Q: What does r2SCAN give for LiMg3O11P3 [Pnma, #62]?
A: The formation energy is -2.77 eV per atom.

Q: What does r2SCAN+rVV10 give for weberite-type La3TaO7 [Cmcm]?
A: The total magnetic moment per atom is 0.00 Bohr magnetons per atom.

Q: What does r2SCAN+U+rVV10 give for INaNiO6 [P312, #149]?
A: The minimum CB to CB+1 separation ΔE_min around the CBM is 0.30 eV, the smallest principal value of the conduction-band effective mass tensor is 4.00 mₑ, the largest principal value of the conduction-band effective mass tensor is 4.89 mₑ, the energy separation between the CBM and the opposite-spin conduction band edge is 0.00 eV, the interband spacing to the next-higher band at the electron band edge is 0.45 eV and the minimum splitting between the top two valence bands near the VBM is 0.01 eV.

Q: What does r2SCAN give for a CoFe4V(103) slab [P4/mmm, #123]?
A: The E_surf is 2.61 J m-2.

Task: estimate the an estimate of Ce³⁺'s light (PBEsol ΔSCF and a learned potential's force constants, scaled to measurement) result for Ga2N4Sr3 [C2/c, #15].
Answer: estimated Ce³⁺ 5d–4f photoluminescence (PL) energy 2.01 eV

Task: estimate the MS2 result for an Al interstitial defect in BeGe2N4Zn [I-4, #82] (remark: with one Be atom pushed out of its site).
Answer: change in cell volume induced by one extra aluminum atom 19.5 Å³

Task: estimate the r2SCAN result for Gd3AlO6 [Cmc21] (remark: the magnetic order is undecided).
Answer: largest site-resolved magnetic moment 6.86 Bohr magnetons, μ_0M_s 0.00 T and energy by which FM order is favored over the best competing order -4 meV per magnetic atom

Q: What does r2SCAN give for a L21 AlCo2Cr(110) slab?
A: The E_surf is 2.63 J m-2.

Q: What does r2SCAN give for an O3TaZn(10-1) slab [P-1, #2]?
A: The E_surf is 0.62 J m-2.

Q: What does r2SCAN+rVV10, against HSE06's band edges give for a H interstitial defect in HgMgSe4Zn2 [I-42m, #121]?
A: The energy separation between the deepest defect level and the nearest band edge is 0.37 eV, the donor transition level below the conduction band minimum is 0.37 eV, the acceptor level above the VBM is 1.61 eV and the formation energy of interstitial H⁺ with the Fermi level at the valence band maximum is 0.47 eV.

Task: estimate the PBEsol result for cubic indium(III) phosphide [F-43m, #216].
Answer: hydrogenic donor ionization energy E_D 3.2 meV, hydrogenic donor radius 155.6 Å and ε_static (point-charge screening) 14.4

Task: estimate the r2SCAN result for CrO48Sc7W12 [P1, #1] (remark: the magnetic order is undecided).
Answer: total magnetic moment per atom 0.04 Bohr magnetons per atom

Task: estimate the r2SCAN result for CdCu2S2Se2Si [C2, #5].
Answer: electron density-of-states effective mass 0.17 mₑ, DOS effective mass m_d* for holes 1.67 mₑ, minimum CB to CB+1 separation ΔE_min around the CBM 0.92 eV, smallest principal value of the conduction-band effective mass tensor 0.17 mₑ, largest principal value of the conduction-band effective mass tensor 0.19 mₑ and energy separation between the CBM and the opposite-spin conduction band edge 0.00 eV

Task: estimate the r2SCAN result for B6Co21Cr2 [Fm-3m, #225].
Answer: mean atomic volume 9.7 Å³ per atom

Task: estimate the r2SCAN+rVV10 result for P2S6Sn [R3, #146].
Answer: formation energy -0.37 eV per atom

Task: estimate the r2SCAN+rVV10 result for a CNaO7PTi(001) slab [P21, #4].
Answer: ionisation energy 7.76 eV